DFT results

## half-Heusler HfNiSn (F-43m, #216)
LAK results
formation energy: -0.53 eV atom⁻¹

## α-Al2O3
BLYP results
elastic modulus C33: 449 GPa
elastic modulus C44: 120 GPa
elastic modulus C66: 147 GPa
expt.: C33 = 502 GPa (sapphire, single crystal), C44 = 147 GPa (corundum, single crystal, adiabatic), C66 = 168 GPa (sapphire, single crystal)

## orthorhombic Ba3 Cs2 O14 P4 (P2_12_12_1, #19)
BLYP results
formation energy: -2.66 eV atom⁻¹

## calcite-type FeCO3
LDA results
isotropic modulus of rigidity: 55.7 GPa
polycrystalline Young's modulus E: 147 GPa
isotropic Poisson's ratio: 0.323
elastic modulus C11: 266 GPa
elastic modulus C12: 123 GPa
elastic modulus C13: 93.6 GPa
expt.: shear modulus = 51 GPa (siderite, isotropic polycrystal average), Poisson's ratio = 0.32 (siderite), C11 = 229 GPa (by Brillouin spectroscopy), C12 = 112 GPa (by Brillouin spectroscopy), C13 = 75 GPa (by Brillouin spectroscopy); FeCO3 (siderite, R-3c): Young's modulus = 125 GPa (film, 298 K, average, polycrystalline corrosion scale grown on carbon steel, Vickers micro-indentation)

## c-Hf3N4
OFR2 results
formation energy: -1.76 eV atom⁻¹

## monoclinic B5 Cd1 K3 O10 (P2_1/c, #14)
r2SCANh results
calculated direct band gap: 5.47 eV

## orthorhombic N8 Si5 Sr2 (Pmn2_1, #31)
SCAN results
V/N: 12.1 Å^3/atom

## delta-Y2S3 (P2_1/m, #11)
revPBE+D3 results
a-axis lattice constant: 10.097 Å
lattice constant b: 3.962 Å
length of lattice vector c: 17.382 Å
∠(a, c): 98.72 deg

## spinel HgCr2Se4
r2SCAN+rVV10 results
crystal cohesive energy: 3.42 eV atom⁻¹

## CoPdO2 delafossite
r2SCAN+U, at 300 K with vibrations results
V/N: 10.4 Å^3/atom

## CsCl-type CsBr (Pm-3m, #221)
HSE06+D3 results
remark: of the electrons alone, at long wavelengths
refractive index (RI): 1.72
n_max − n_min: 0.000
expt.: refractive index = 1.7

## chiolite Na5Al3F14
PBE results
formation energy: -3.22 eV atom⁻¹
expt.: formation enthalpy = -3.5716 eV/atom (chiolite, single crystal, 298.15 K, solid-electrolyte emf)

## Rb3Sb2Br9 (P-3m1), on the r2SCAN+rVV10 structure
an optimally tuned hybrid with spin-orbit coupling results
calculated band gap: 2.97 eV
expt.: optical gap = 2.48 eV

## AlB2-type NbB2 (P6/mmm, #191)
RPBE results
a-axis lattice constant: 3.124 Å
length of lattice vector c: 3.341 Å
expt.: a = 3.086, c = 3.306 Å (AlB2 type, X-ray diffraction)

## D03 Mn3Si
rev-vdW-DF2 results
formation energy: -0.33 eV atom⁻¹
expt.: formation enthalpy = -137 kJ/mol (298 K)

## NaCaB5O6(OH)6·5H2O (P-1)
HSEsol results
elastic modulus C33: 72.0 GPa
elastic modulus C44: 19.7 GPa
elastic modulus C66: 14.7 GPa

## NaBaP3O9 (P212121)
RPBE results
a-axis lattice constant: 6.039 Å
lattice constant b: 11.484 Å
length of lattice vector c: 12.695 Å
expt.: a = 5.785, b = 11.055, c = 12.278 Å (diffraction, on the paper's own axes)

## skutterudite IrAs3
optB88-vdW results
formation energy: -0.39 eV atom⁻¹

## ε-FeSi
r2SCAN+D3 results
maximum phonon frequency at Γ with the non-analytical term correction: 530 1/cm

## kesterite Cu2ZnGeS4 (I-4)
rVV10 results
V/N: 19.4 Å^3/atom

## monoclinic Cu1 Nb2 Se12 Tl3 (P2_1/c, #14)
RPBE results
remark: it relaxed far from the starting structure
formation energy: -0.46 eV atom⁻¹

## monoclinic Ni3 Ta1 (P2_1/m, #11)
HSEsol results
net magnetization: 0.00 μB/atom

## rhombohedral Ni3 O6 Te1 (R3, #146)
r2SCAN+U results
V/N: 10.4 Å^3/atom
expt.: volume = 10.34 Å³/atom (diffraction)

## galaxite (MnAl2O4)
PBE+D3 results
remark: D3 may have made this false
V/N: 9.9 Å^3/atom

## trigonal SbI3
r2SCAN+D4 results
formation energy: -0.37 eV atom⁻¹
expt.: formation enthalpy = -100 kJ/mol (at 298 K)

## Magnéli phase V5O9 (P-1)
SCAN results
V/N: 10.0 Å^3/atom
expt.: volume = 10.09 Å³/atom (diffraction)

## Ta (Im-3m)
vdW-DF3-opt2 results
V/N: 17.9 Å^3/atom
expt.: volume = 18.01 Å³/atom (diffraction)

## rock-salt CaO (Fm-3m), on the r2SCAN structure
r2SCAN0 results
calculated direct band gap: 6.85 eV
expt.: smallest direct gap = 6.88 eV (NaCl type, single crystal, 2 K, direct gap at X point)

## cubic perovskite SrGeO3
B3LYP results
V/N: 11.3 Å^3/atom
expt.: SrGeO3 (C2/c): volume = 15.91 Å³/atom (293 K, diffraction)

## AuCu3-type YbIn3
PBE+D3 results
V/N: 24.0 Å^3/atom
expt.: volume = 24.51 Å³/atom (diffraction)

## rock-salt SnTe
HSEsol results
bulk elastic modulus: 47 GPa
expt.: bulk modulus = 44.7 GPa (cubic, single crystal, 150 K, from single-crystal elastic constants)

## double perovskite Ba2YTaO6 (Fm-3m, #225)
HSE06 results
V/N: 15.0 Å^3/atom